Crystal; Symmetry; Case; Method; Remark; Result; experiment
rock salt CsI; -; -; PBE+D3(BJ); without LO-TO splitting; maximum zone-center phonon frequency (no LO-TO splitting) 65 cm-1; CsI (Pm-3m): highest zone-centre phonon = 63.71 cm⁻¹ (measured phonon dispersion)
K₂PtH₆; No. 225; -; HSE06@PBE; -; computed E_g 4.95 eV; -
Al₂NP; No. 156; -1% biaxial strain in the (0001) plane; PET-MAD-S 1.6 (machine-learned potential); -; mean atomic volume 14.7 A^3/atom; -
Cd6SeTe5; P3m1; -; DFT-PBE; -; effective mass of electrons 0.06 m₀; -
InAl₃P₂As₂; No. 25; +3% biaxial strain in the (010) plane, other dimensions held; DFT-PBEsol; doubtful; average high-frequency dielectric constant 10.25; -
MnI2; -; sheet, +2% uniaxial strain along a shortest lattice vector; SevenNet-l3i5 (machine-learned potential); -; "strain energy E_s 0.952 meV/atom; σ_2D (uniaxial, tensile positive) 0.307 N/m"; -
alpha-Ga2O3; R-3c; +1.5% uniaxial strain along [1-100]; DFT (LDA); -; mean atomic volume 9.6 A^3/atom; unstrained Ga2O3 (C2/m): volume = 10.44 Å³/atom (273 K, diffraction)
In2TeP; Imma; at 4 GPa; r2SCAN+D3(BJ); -; "cell parameter a 6.855 Å; unit-cell edge length b 7.014 Å; unit-cell parameter c 8.070 Å; crystal density 6.646 g/cm3; mean distance to the closest neighbouring atom 2.732 Å; minimum first-shell coordination distance d_min of P 2.670 Å"; -
NbBGe₂; No. 160; -; PET-OMat-S (machine-learned potential); -; "elastic constant C11 180.8 GPa; elastic constant C12 84.87 GPa; elastic constant C13 54.61 GPa; elastic constant C33 138.2 GPa; elastic constant C44 -114.4 GPa"; -
Ba2CdB6O12; R-3; +4.5% shear strain between [1-100] and [0001]; DFT-PBE; doubtful; orientationally averaged effective hole mass (harmonic average) 2.314 m₀; -
Na₂MgSn; No. 194; +2% uniaxial strain along [0001]; DFT-PBEsol; -; mean atomic volume 27.6 A^3/atom; unstrained Na2MgSn (P63/mmc): volume = 27.85 Å³/atom (293 K, diffraction)
Zr₂TiSiO₈; No. 35; -; MACE-MPA-0 (machine-learned potential); -; formation energy per atom -3.14 eV/atom; -